First-principles data

* MnBe3 (space group Cmmm): PBE density 3.81 g/cm³, energy above competing phases 249 meV/atom, cohesive energy 3.71 eV/atom, states at Fermi level 0.51 per eV per atom
* lutetium scandium oxide LuScO3 (space group Pnma): HSE06 volume 12 Å³/atom
* CsFeO2 (space group P41212): PBE+U magnetic moment 0.0 μB/atom
* Cs2Zn3S4 (space group C222): r²SCAN calculated band gap 3.0 eV
* KYb(CO3)2 (space group R-3): r²SCAN formation energy -2.2 eV/atom
* europium titanium niobium nitride EuTiNb2N4 (space group P-3m1): r²SCAN density 8.09 g/cm³, energy above competing phases 29 meV/atom, cohesive energy 6.33 eV/atom, states at Fermi level 0.24 per eV per atom
* CePt4Al4 (space group I4/mmm): r²SCAN formation energy -1.1 eV/atom
* Cs2AgRhI6 (space group Fm-3m): HSE06 calculated band gap 0.6 eV
* calcium manganese oxide CaMn6O12 (space group P-1): r2SCAN+U volume 14 Å³/atom
* Eu2SiO4 (space group C2/m): PBE volume 14 Å³/atom [lab value: Eu2SiO4 (Pnma): volume 14.10 Å³/atom (diffraction)]
* lithium chromium fluoride Li2CrF4 (space group C2/m): r²SCAN magnetic moment 0.0 μB/atom
* thallium chromium oxide TlCrO3 (space group P6322): r2SCAN+U density 8.08 g/cm³, energy above competing phases 135 meV/atom
* V2O2N (space group C2/c): r²SCAN magnetic moment 0.6 μB/atom
* Na2RuTeO6 (space group R3): r²SCAN density 4.88 g/cm³, energy above competing phases -10 meV/atom, cohesive energy 4.24 eV/atom
* cesium molybdenum bromide Cs3Mo2Br9 (space group R3m): r2SCAN+U magnetic moment 0.0 μB/atom
* MgBrF5 (space group Imma): PBE density 2.66 g/cm³, energy above competing phases 38 meV/atom, cohesive energy 3.24 eV/atom